Calculated properties

r²SCAN0 gives Sc2InN3 (P-3m1) (at 2 GPa) a theoretical band gap of 3.11 eV.
r2SCAN meta-GGA predicts that LiRh2In (Fm-3m) has a density of states within about 0.2 eV of the Fermi level of 0.634 states/eV per atom and a mean Fermi velocity of 5.704 10⁵ m/s.
r2SCAN meta-GGA predicts that Nb3Ru4Ag (I4/mmm) (cell parameters taken from Nb3Ru4Cu) has a mean distance to the nearest neighbour of 2.635 Å and a mean distance from the Ag site to its 14 nearest neighbours of 2.879 Å.
DFT (PBEsol) predicts that Heusler TiPd2Sn (Fm-3m) has a density of states within about 0.2 eV of the Fermi level of 0.620 states/eV per atom, a mean Fermi velocity of 3.391 10⁵ m/s, a Drude plasma energy (mean over directions) of 3.606 eV and a resistivity times mean free path, ρλ (mean over directions) of 14.33 10⁻¹⁶ Ω m².
rSCAN gives CrCo2Al (Fm-3m) ((001) plane strained biaxially by -1%) a net magnetic moment of 0.75 μB per atom. As measured, unstrained CrCo2Al (Fm-3m) has a saturation moment per atom of 0.388 μB (at 4.2 or 5 K).
PBE0 predicts that Zn2GeO4 (Cmmm) (cell parameters taken from Zn2SnO4) has a theoretical smallest direct gap of 3.017 eV. In the lab, unstrained Zn2GeO4 (willemite, R-3) shows a band gap of 4.6 eV.
r²SCAN+SOC gives Ti2PdAu3 (P4mm) (cell parameters taken from Zr2PdAu3) a density of states within about 0.2 eV of the Fermi level of 0.578 states/eV per atom.
TPSSh gives CuAgIn2Se2Te2 (P1) (applied [010]–[100] shear of +0.75%) a theoretical band gap of 0.62 eV.
DFT-LDA predicts that La4Se3O4 (Amm2) ((010) biaxial strain, ε∥ = -2.4%, ε⊥ = 0) has a theoretical band gap of 1.05 eV. In the lab, unstrained La4Se3O4 (Amm2) shows a band gap of 1.89 eV (diffuse reflectance).
r²SCAN+D3(BJ)+SOC predicts that ZnTe ((001) plane strained biaxially by -1.5%) has a volume of 27.7 Å³ per atom. When unstrained ZnTe (F-43m) is measured, the volume is 28.22 Å³/atom (diffraction).
SevenNet-0+D3(BJ) (machine-learned potential) gives BaSeSO6 (R3) an elastic constant C44 of 3.75 GPa, a highest zone-centre vibration of the computed cell of 1162 cm⁻¹, an energy of mixing from BaS2O6 and BaSe2O6 in the R3 structure of 0.854 meV/atom, a Poisson's ratio (Hill average) of 0.327, a longitudinal speed of sound in a polycrystal of 2.266 km/s and a transverse speed of sound in a polycrystal of 1.149 km/s.
revTPSS predicts that MgTlO6Br (P312) (cell parameters taken from MgTlO6I) has a density of states within about 0.2 eV of the Fermi level of 0.515 states/eV per atom.
r2SCAN meta-GGA gives CaSn2Sb (P4/mmm) a lowest optical phonon at the zone centre (negative if imaginary) of 30.71 cm⁻¹.
r2SCAN meta-GGA gives Sc2TiGeO7 (Cm) a mean distance from Ge to its 4 nearest neighbours of 1.758 Å and a mean distance from Ti to its 4 nearest neighbours of 1.832 Å.
HSE06 hybrid DFT gives Cu3Ge (Pm-3m) a formation energy of 0.00 eV per atom.
HISS gives Ti2W (I4/mmm) a volume of 16.7 Å³ per atom.
DFT-LDA gives Sc2CuSn (P4/mmm) (remark: doubtful: it includes the strain energy of another functional's geometry) a formation energy of -0.46 eV per atom.
r2SCAN meta-GGA gives Ca2ThS4 (Cmmm) (uniaxial strain ε = -3% along [001]) (remark: without LO-TO splitting) a highest zone-center phonon frequency of 290 cm⁻¹.
r2SCAN meta-GGA gives Sc3Co2Pd (P4/mmm) a volume of 16.3 Å³ per atom.
r2SCAN meta-GGA predicts that chalcopyrite ZnSnP2 (I-42d) has a lattice constant a of 5.650 Å, a lattice constant c of 11.33 Å, a density of 4.519 g/cm³, a mean distance to the nearest neighbour of 2.415 Å, a shortest distance from Zn to its first shell of neighbours of 2.380 Å and a longest distance from Zn to its first shell of neighbours of 2.380 Å. Experimentally, ZnSnP2 (I-42d) has a = 5.651 Å and a density of 4.53 g/cm³ (chalcopyrite, from lattice constants).
DFT (PBEsol) predicts that AlPS2TeSe (P1) (2 + 2 superlattice) (remark: doubtful) has a static dielectric constant of 10.8.
DFT (PBEsol) predicts that VWP2 (P-3m1) has a formation energy of -0.73 eV per atom.
r2SCAN meta-GGA predicts that Cs2HgSiSe4 (I-4) (cell parameters taken from Cs2HgGeSe4) has a theoretical smallest direct gap of 1.833 eV.
HSE06 hybrid DFT gives NaO (P42/mnm) a theoretical smallest direct gap of 4.012 eV and a median energy of the optical transitions of 10.91 eV.
r2SCAN meta-GGA gives Ti2Se (P6_3/mmc) ((0001) plane strained biaxially by -2.4%) a theoretical band gap of 0.00 eV.
DFT-LDA predicts that YSbV2O8 (I-4m2) has a lowest optical phonon at the zone centre (negative if imaginary) of 60.11 cm⁻¹.
DFT (PBEsol) gives ordered In0.75Ga0.125Al0.125P (R3m) (remark: doubtful) a static dielectric constant of 13.6.
HSE06 hybrid DFT predicts that AgTlSiSe4 (I-4) (remark: doubtful) has a hole mass (harmonic mean over directions) of 0.976 m_e.
GFN1-xTB (tight binding) predicts that ordered Ge0.125Si0.875 (Pmm2) (uniaxial strain ε = +1% along [001]) has an energy relative to the unstrained cell of 0.602 meV/atom and a uniaxial stress, positive in tension of 0.873 GPa.
r2SCAN meta-GGA gives FeSi (Pm-3m) (at 12 GPa) a volume of 9.8 Å³ per atom.
r2SCAN meta-GGA predicts that Ba2AuIn3 (Cm) (at 4 GPa) has a change in volume of -8.595 %.
SOGGA gives HfTaN (Pmn21) (on the lattice of HfZrN) a density of states within about 0.2 eV of the Fermi level of 0.476 states/eV per atom.